Simulation summary

Q: What does PET-OMAD-S (machine-learned potential) give for Au2Nb (space group P6/mmm) (+2% isotropic strain within the (0001) plane)?
A: The E(ε) − E(0) is 17.28 meV atom⁻¹ and the average of the two in-plane principal stresses (tension taken as positive) is 7.831 GPa.

Task: estimate the SevenNet-l3i5 (machine-learned potential) result for Ir6CrTa (space group P4/mmm) (remark: without LO-TO splitting).
Answer: highest optical phonon frequency at Γ 239 cm-1

Task: estimate the RS-DDH result for HgCl2 (space group Pnma).
Answer: calculated band gap 5.37 eV
In experiments on it, the band gap is 4.4 eV.

Q: What does r²SCAN give for ordered Mg0.5Zn0.5Se0.875Te0.125 (space group P3m1)?
A: The me* is 0.17 m₀.

Task: estimate the SevenNet-0 (machine-learned potential) result for Ag2MnGaSe4 (space group C2).
Answer: average volume per atom 25.8 Å3/atom

Q: What does rev-vdW-DF2 give for TiWZr2Te8 (space group C2/m) ((100)-plane biaxial strain: -4.5%, cell clamped out of plane)?
A: The calculated band gap is 0.00 eV.

Task: estimate the PBEsol result for VHg2 (space group I4/mmm).
Answer: calculated band gap 0.00 eV

Q: What does PET-MAD-S 1.6+D3(BJ) (machine-learned potential) give for C9H6FeO8 (space group P-1) (remark: without LO-TO splitting)?
A: The highest optical phonon frequency at Γ is 3173 cm-1.

Task: estimate the LDA result for Al5GaP4As2 (space group Cm) (+2% isotropic strain within the (001) plane).
Answer: mh* (harmonic average over directions) 0.335 m₀, E(ε) − E(0) 7.644 meV atom⁻¹ and average of the two in-plane principal stresses (tension taken as positive) 2.888 GPa

Q: What does PET-OMAD-S (machine-learned potential) give for Ni2Mg2Si3 (space group C2/m) (+2% uniaxial deformation along [100], cell otherwise fixed)?
A: The E(ε) − E(0) is 3.103 meV atom⁻¹ and the applied uniaxial stress (σ > 0 for tension) is 3.414 GPa.

Task: estimate the PET-OMat-S (machine-learned potential) result for Hf2Sc4CuAu (space group Pmmm).
Answer: average volume per atom 20.8 Å3/atom

Task: estimate the TM result for Li2Au2La (space group I4/mmm) ((001)-plane biaxial strain: +1.6%, cell clamped out of plane).
Answer: N(E) within ~0.2 eV of EF 0.481 states/eV per atom, E(ε) − E(0) 3.612 meV atom⁻¹ and average of the two in-plane principal stresses (tension taken as positive) 1.957 GPa

Task: estimate the PBEsol result for TlFeSe2 (space group C2/m) (-2% uniaxial strain along [010]) (remark: not the ground state; doubtful).
Answer: average volume per atom 22.8 Å3/atom
In experiments on unstrained TlFeSe2 (C2/m), the volume is 25.75 Å³/atom (diffraction).

Task: estimate the HSEsol result for Mn3IrRhS8 (space group Cm) (at 4 GPa) (remark: doubtful).
Answer: calculated band gap 0.35 eV

Task: estimate the LDA+SOC result for bcc Ta.
Answer: N(E) within ~0.2 eV of EF 1.349 states/eV per atom and average vF 6.003 10⁵ m/s

Q: What does PBEsol give for Ti2WZr2C5 (space group R-3m) (R-3m atomic arrangement with 25% mixed pairs)?
A: The c33 is 506.5 GPa, the c44 is 207.5 GPa, the energy per atom referenced to the R-3m-ordered phase with 0% unlike pairs is 5.616 meV atom⁻¹, the VRH Poisson's ratio is 0.214, the isotropic aggregate VP is 8.237 km s⁻¹ and the shear sound speed (polycrystalline) is 4.968 km s⁻¹.